K2InP2S7 (C2/m): calculated and measured properties

Volume
- calculated, r2SCAN+rVV10: 25.33 Å³/atom
- expt.: 25.31 Å³/atom (100 K, diffraction)